First-principles data

white tin (tin), +1% (110) biaxial strain by PET-OMAD-S (machine-learned potential) → lowest optical phonon at the zone centre (negative if imaginary) 40.84 cm⁻¹
LiNbSO6 in R3 by PET-OMat-S (machine-learned potential) → volume 10 Å³ per atom
Al$_{3}$Mo$_{3}$NbTa$_{2}$Ti$_{3}$ in Cmm2 by PET-OMAD-S (machine-learned potential) → bulk modulus 157 GPa
AuCsF$_{6}$Fr$_{2}$ in Fm$\bar{3}$m by HSE → density of states within about 0.2 eV of the Fermi level 0.965 states/eV per atom
In3SbSeS in Cmcm by revTPSS (remark: doubtful: it includes the strain energy of another functional's geometry) → energy of mixing from In3SbSe2 and In3SbS2 in the I4/mmm structure 0.153 meV/atom
AlAs$_{2}$BiIn$_{2}$ in Imm2, in the unit cell of In$_{2}$AlAs$_{2}$Sb by r²SCAN → mean distance to the nearest neighbour 2.598 Å, mean distance from the Bi site to its 4 nearest neighbours 2.755 Å
V2S3 in R-3c by DFT-LDA → density of states within about 0.2 eV of the Fermi level 0.632 states/eV per atom
c-zirconium(IV) nitride, +2% (001) biaxial strain by HSE → lowest optical phonon at the zone centre (negative if imaginary) 118.8 cm⁻¹
Al$_{2}$Ca$_{2}$CdGa$_{2}$Zn$_{3}$ in C2 by DFT-LDA → density of states within about 0.4 eV of the Fermi level 0.338 states/eV per atom
C$_{2}$Ge$_{2}$Si$_{5}$Sn in R3m by GGA-PBEsol → volume 17 Å³ per atom
Cu$_{2}$V$_{3}$ in I4/mmm, at 6 GPa by GGA-PBEsol → density of states within about 0.2 eV of the Fermi level 0.711 states/eV per atom
C$_{3}$Ti$_{5}$V in P31m by PET-OMAD-S (machine-learned potential) (remark: without LO-TO splitting) → highest zone-center phonon 667 cm⁻¹
CdCu$_{3}$ in Pm$\bar{3}$m, in the unit cell of Au$_{3}$Cd by GGA-PBEsol (remark: doubtful) → mean Fermi velocity 10.25 10⁵ m/s
Cd5ZnSTe5 in P3m1 by GGA-PBEsol (remark: doubtful: the gap is so narrow that the bands may be inverted) → electron effective mass 0.06 electron masses
As$_{3}$BiHg$_{2}$Sn$_{2}$ in C2 by optB86b-vdW (remark: doubtful: it includes the strain energy of another functional's geometry) → energy of mixing from HgSnAs2 and HgSnBi2 in the I-42d structure 7.926 meV/atom
MoS$_{2}$Se$_{2}$V in P3m1, at 3 GPa by r2SCAN+D3(BJ) → change in volume -5.437 %
WNb5 in C2/m by HSE → bulk modulus 200 GPa
HfPb in Cmcm by PET-MAD-S 1.6 (machine-learned potential) (remark: without LO-TO splitting) → highest zone-center phonon 152 cm⁻¹
BaF$_{6}$Th in Fm$\bar{3}$m by r2SCAN+D3(BJ) → volume 28 Å³ per atom
barium digermanide in P$\bar{3}$m1 by rev-vdW-DF2 → volume 28 Å³ per atom; vs experiment: BaGe2 (I41/amd): volume 27.93 Å³/atom (diffraction)
GeSiC2 in P-4m2, at 4 GPa by GGA-PBEsol (remark: without LO-TO splitting) → highest zone-center phonon 796 cm⁻¹
hafnium ditelluride in I4/mmm by DFT-LDA → density of states within about 0.2 eV of the Fermi level 1.178 states/eV per atom
AuNi$_{4}$ in R$\bar{3}$m, at 6 GPa by r²SCAN → magnetic moment 0.6 μB per atom
CaIn$_{2}$O$_{6}$Sn in R3 by r2SCAN+D3(BJ) → theoretical band gap 2.4 eV